Simulation summary

| Formula | Symmetry | System | Theory | Remark | Result | lab value |
|---|---|---|---|---|---|---|
| monoclinic Cr2HfAlN4 | P2/m | - | DFT (PBE) | - | electronic DOS in a window of about ±0.2 eV centered on the Fermi energy 0.173 states/eV per atom; DOS spin polarization near EF -81.47 %; highest spin magnetic moment among all atomic sites 2.470 Bohr magnetons | - |
| trigonal Mn2CoO3 | P-3m1 | - | r2SCAN meta-GGA | - | electronic DOS in a window of about ±0.2 eV centered on the Fermi energy 0.719 states/eV per atom; DOS spin polarization near EF -15.59 %; highest spin magnetic moment among all atomic sites 4.060 Bohr magnetons | - |
| tetragonal Hf2ZrMoN4 | P4mm | - | DFT (PBE) | - | electronic DOS in a window of about ±0.2 eV centered on the Fermi energy 0.479 states/eV per atom | - |
| Ag4AsF | R-3m | at 10 GPa | r2SCAN meta-GGA | - | electronic DOS in a window of about ±0.2 eV centered on the Fermi energy 0.143 states/eV per atom | - |
| orthorhombic ZrTiNbN3 | Imm2 | +1.6% biaxial strain in the (001) plane | DFT (PBEsol) | - | electronic DOS in a window of about ±0.2 eV centered on the Fermi energy 0.419 states/eV per atom | - |
| trigonal TiCrO2 | P-3m1 | - | DFT (PBE) | doubtful | electronic DOS in a window of about ±0.2 eV centered on the Fermi energy 0.626 states/eV per atom; DOS spin polarization near EF 51.93 %; highest spin magnetic moment among all atomic sites 3.258 Bohr magnetons | - |
| PbRuO3 | Pm-3m | - | PBE+rVV10L | - | electronic DOS in a window of about ±0.2 eV centered on the Fermi energy 0.533 states/eV per atom; DOS spin polarization near EF -7.92 %; highest spin magnetic moment among all atomic sites 1.041 Bohr magnetons | - |
| hexagonal VTaSe4 | P-6m2 | +1.6% biaxial strain in the (0001) plane | DFT (PBEsol) | - | electronic DOS in a window of about ±0.2 eV centered on the Fermi energy 0.635 states/eV per atom; DOS spin polarization near EF -23.96 %; highest spin magnetic moment among all atomic sites 1.137 Bohr magnetons | - |
| orthorhombic Ag2CuSn | Pmn21 | at 20 GPa | SCAN | - | electronic DOS in a window of about ±0.2 eV centered on the Fermi energy 0.210 states/eV per atom | - |
| rhombohedral Hf2ZrCr2N5 | R3m | +1% biaxial strain in the (0001) plane | TPSS | - | electronic DOS in a window of about ±0.2 eV centered on the Fermi energy 0.252 states/eV per atom; DOS spin polarization near EF -34.33 %; highest spin magnetic moment among all atomic sites 2.439 Bohr magnetons | - |
| orthorhombic TiMnCo | Imma | - | DFT (PBEsol) | - | electronic DOS in a window of about ±0.2 eV centered on the Fermi energy 1.245 states/eV per atom; DOS spin polarization near EF -11.34 %; highest spin magnetic moment among all atomic sites 0.529 Bohr magnetons | - |
| rhombohedral Mo3Fe3Al2 | R-3m | on the lattice of Mo3Fe3Ga2 | PW91 | - | electronic DOS in a window of about ±0.2 eV centered on the Fermi energy 0.685 states/eV per atom; DOS spin polarization near EF 7.64 %; highest spin magnetic moment among all atomic sites 1.949 Bohr magnetons | - |
| monoclinic NbAs2 (niobium diarsenide) | C2/m | +4.5% shear strain between [010] and [100] | DFT-LDA | - | electronic DOS in a window of about ±0.2 eV centered on the Fermi energy 0.101 states/eV per atom; energy relative to the unstrained structure 9.599 meV per atom; tangential stress 3.892 GPa | - |
| hexagonal Sc4CdPb | P-6m2 | +3% uniaxial strain along [1-100] | MS2 | - | electronic DOS in a window of about ±0.2 eV centered on the Fermi energy 1.238 states/eV per atom | - |
| monoclinic AlNbAs2I2 | P2/m | - | PBE+D3(BJ) | - | electronic DOS in a window of about ±0.2 eV centered on the Fermi energy 0.570 states/eV per atom | - |
| orthorhombic YTe3 (yttrium tritelluride) | Cmcm | +4.5% shear strain between [010] and [001] | vdW-DF-C09 | - | electronic DOS in a window of about ±0.2 eV centered on the Fermi energy 0.245 states/eV per atom | - |
| Sn3Si7 | Imm2 | on the lattice of Ge3Si7 | DFT (PBEsol) | doubtful | electronic DOS in a window of about ±0.2 eV centered on the Fermi energy 0.036 states/eV per atom | - |
| cubic FeTe (iron(II) telluride) | Fm-3m | - | WC | not the ground state | electronic DOS in a window of about ±0.2 eV centered on the Fermi energy 2.429 states/eV per atom; mean carrier speed at the Fermi energy 2.027 10⁵ m/s; DOS spin polarization near EF -79.93 %; highest spin magnetic moment among all atomic sites 2.494 Bohr magnetons | FeTe (P4/nmm): ordered moment = 2 μB (for Fe, approximate, slightly off-stoichiometric) |
| hexagonal BeAl | P-6m2 | at 8 GPa | DFT (PBE) | - | electronic DOS in a window of about ±0.2 eV centered on the Fermi energy 0.384 states/eV per atom | - |
| tetragonal BaRuO2S | P4/mmm | - | r2SCAN meta-GGA | - | electronic DOS in a window of about ±0.2 eV centered on the Fermi energy 0.310 states/eV per atom; DOS spin polarization near EF -50.63 % | - |
| orthorhombic Sn2GeSi | Pmm2 | +1% biaxial strain in the (001) plane | WC | - | electronic DOS in a window of about ±0.2 eV centered on the Fermi energy 0.060 states/eV per atom | - |
| B20 manganese monogermanide | - | - | DFT-LDA | - | electronic DOS in a window of about ±0.2 eV centered on the Fermi energy 0.473 states/eV per atom; DOS spin polarization near EF -16.24 %; highest spin magnetic moment among all atomic sites 2.236 Bohr magnetons | ordered moment = 1.83 μB (B20 cubic, for Mn, 10 K, neutron powder diffraction) |
| Li2AuSb | F-43m | +2.4% uniaxial strain along [111], other dimensions held | DFT (PBE) | - | electronic DOS in a window of about ±0.2 eV centered on the Fermi energy 0.089 states/eV per atom | - |
| L12 Pt3Ga | Pm-3m | - | DFT (PBE) | - | electronic DOS in a window of about ±0.2 eV centered on the Fermi energy 0.685 states/eV per atom; mean carrier speed at the Fermi energy 3.391 10⁵ m/s; G_Hill 79.65 GPa; aggregate Young's modulus Y (VRH) 212.8 GPa; C11 298.1 GPa; C12 175.2 GPa | - |